{"formula": "K2TaSnO6", "sg": "No. 225", "case": "neutral tin antisite on the potassium site (Sn(K)), 30-atom cell, chemical potentials of the pure elements", "xc": "r2SCAN meta-GGA", "formation energy [eV]": -2.42}
{"formula": "CsK4CuO2Se", "sg": "No. 123", "xc": "DFT-LDA", "theoretical widest gap near the Fermi level [eV]": 1.033, "theoretical gap between filled and empty levels [eV]": 1.033}
{"formula": "KNa2Sb(110) slab", "sg": "No. 225", "case": "film 13.6 angstroms in thickness", "xc": "HISS", "ionization energy [eV]": 3.55}
{"formula": "ordered Hf0.5Ti0.5Br3", "sg": "No. 162", "case": "selenium substitutional on bromine (Se(Br)), doped with 5.56% selenium", "xc": "r2SCAN+D3(BJ)", "remark": "doubtful", "density of states within about 0.4 eV of the Fermi level [states/eV per atom]": 0.255, "spin polarisation near the Fermi level [%]": 44.00}
{"formula": "BaPt2Ga2", "sg": "No. 139", "case": "potassium substitutional on barium (K(Ba)), sublattice concentration 1/5", "xc": "HSE06 hybrid DFT", "remark": "doubtful: it includes the strain energy of another functional's geometry", "substitution energy [eV]": 1.83}
{"formula": "CsCl-type NiAl", "case": "silver substitutional on nickel (Ag(Ni)), sublattice concentration 1/16", "xc": "HSE06 hybrid DFT", "substitution energy [eV]": 1.79}
{"formula": "PbMn2I6", "sg": "No. 12", "case": "neutral vacancy on the iodine sublattice (V(I)) (next to 1 Mn and 2 Pb), 36-atom host supercell", "xc": "BEEF-vdW", "theoretical widest gap near the Fermi level [eV]": 0.815, "theoretical gap between filled and empty levels [eV]": 0.488}
{"formula": "Mg2CuAs2O8", "sg": "No. 2", "case": "neutral vacancy on the oxygen sublattice (V(O)) (site 4 of 4), 26-atom host supercell", "xc": "PBEsol+DMFT", "largest lasting moment of a d shell in the paramagnet [μB]": 0.857, "largest instantaneous moment of a d shell [μB]": 0.939}
{"formula": "Ca4InSb", "sg": "No. 123", "case": "neutral vacancy on the calcium sublattice (V(Ca)), 24-atom host supercell", "xc": "HSE06 hybrid DFT", "density of states within about 0.4 eV of the Fermi level [states/eV per atom]": 0.365}
{"formula": "NbW2Mo8(001) slab", "sg": "No. 12", "case": "film 11.9 angstroms in thickness", "xc": "vdW-DF2", "density of states within about 0.2 eV of the Fermi level [states/eV per atom]": 0.705}
{"formula": "Ta2NbIr", "sg": "P42/mmc", "case": "neutral Nb vacancy, 32-atom cell, from the pure elements", "xc": "r2SCAN meta-GGA", "formation energy [eV]": 3.47}
{"formula": "Zr4C2SiSn", "sg": "No. 187", "xc": "vdW-DF3-opt2", "density of states within about 0.4 eV of the Fermi level [states/eV per atom]": 0.375}
{"formula": "InGa3PSb3(010) slab", "sg": "No. 1", "case": "film 10.7 angstroms in thickness", "xc": "HSE06 hybrid DFT", "electron affinity [eV]": 3.91}
{"formula": "Ga3Al2P3Sb2", "sg": "No. 160", "case": "germanium substitutional on aluminum (Ge(Al)) (next to 4 P), doped with 12.5% germanium", "xc": "rVV10", "density of states within about 0.4 eV of the Fermi level [states/eV per atom]": 0.104}
{"formula": "H4FeO2Br2", "sg": "C2/m", "xc": "r2SCAN+rVV10", "remark": "doubtful: the run may have ended in a false, metastable or unconverged electronic or spin state", "theoretical widest gap near the Fermi level [eV]": 0.948, "theoretical gap between filled and empty levels [eV]": 0.666}
{"formula": "VSiTe", "sg": "No. 129", "case": "selenium substitutional on tellurium (Se(Te)), sublattice concentration 1/8", "xc": "optPBE-vdW", "substitution energy [eV]": -0.49}
{"formula": "BaLaAu2Sn2(11-20) slab", "sg": "No. 164", "case": "film 7.2 angstroms in thickness", "xc": "vdW-DF-C09", "theoretical band gap [eV]": 0.00}
{"formula": "La2PtSi2", "sg": "C2/m", "case": "(010) surface, 4.3 Å film", "xc": "HSE06 hybrid DFT", "density of states within about 0.2 eV of the Fermi level [states/eV per atom]": 0.601}
{"formula": "TiNb3Ga2", "sg": "Cmmm", "case": "(010) surface, 13.0 Å film", "xc": "DFT (PBEsol)", "density of states within about 0.2 eV of the Fermi level [states/eV per atom]": 0.996}
{"formula": "CoAl6Si2", "sg": "P-62m", "case": "Ge substituting for Si, 16.7% Ge", "xc": "optB86b-vdW", "density of states within about 0.4 eV of the Fermi level [states/eV per atom]": 0.256}
{"formula": "MoReS3Te", "sg": "Pm", "case": "sheet, 5 layers", "xc": "r2SCAN meta-GGA", "remark": "doubtful: the cells may differ in a second way, such as a distortion that only some of them made, so their differences needn't come from the stated change", "density of states within about 0.2 eV of the Fermi level [states/eV per atom]": 0.613}
{"formula": "Cu3Au-type TiIr3", "case": "niobium substitutional on titanium (Nb(Ti)), sublattice concentration 1/8", "xc": "r2SCAN meta-GGA", "substitution energy [eV]": 0.31}
{"formula": "Ga6PAs5(100) slab", "sg": "No. 5", "case": "film 17.9 angstroms in thickness", "xc": "DFT-LDA", "remark": "doubtful: it includes the strain energy of another functional's geometry", "surface energy [J/m2]": 0.81}
{"formula": "CaZr2TeO8", "sg": "No. 65", "xc": "MACE-MPA-0 (machine-learned potential)", "bulk modulus [GPa]": 154}
{"formula": "BaO2", "sg": "No. 64", "case": "neutral vacancy on the barium sublattice (V(Ba)) (site 2 of 2), 24-atom host supercell", "xc": "TASK", "net spin moment of the cell [μB]": 2, "largest spin moment on one atom [μB]": 0.242}
{"formula": "V5CoPt4(110) slab", "sg": "No. 123", "case": "film 7.5 angstroms in thickness", "xc": "r2SCAN+rVV10", "density of states within about 0.2 eV of the Fermi level [states/eV per atom]": 1.175}
{"formula": "Ni2Cu5Al", "sg": "No. 55", "case": "neutral aluminum antisite on the nickel site (Al(Ni)), 32-atom host supercell", "xc": "HSEsol", "density of states within about 0.4 eV of the Fermi level [states/eV per atom]": 0.271}
{"formula": "CaNi2P2O8", "sg": "No. 148", "case": "neutral vacancy on the oxygen sublattice (V(O)) (1-fold site), 52-atom cell, chemical potentials of the pure elements", "xc": "DFT (PBEsol)", "formation energy [eV]": 3.92}
{"formula": "Au3InSnBi", "sg": "No. 146", "xc": "r2SCAN+D3(BJ)-ATM", "density of states within about 0.4 eV of the Fermi level [states/eV per atom]": 0.397}
{"formula": "HgTl", "case": "(110) surface slab, ~11 Å thick, outermost Hg replaced by Zn", "xc": "DFT (PBEsol)", "work function [eV]": 3.82}
{"formula": "Fe3Ge", "sg": "No. 63", "experiment": "Fe3Ge (P63/mmc): net moment 1.64 μB/atom (give or take 0.09, at 5 K, by vibrating-sample magnetometry, on a polycrystal)", "xc": "r2SCAN meta-GGA", "net magnetic moment [μB/atom]": 1.81}
{"formula": "Cu4AgPd2In3Sn2", "sg": "No. 8", "xc": "r2SCAN meta-GGA", "mean distance from Pd to its 10 nearest neighbours [Å]": 2.818}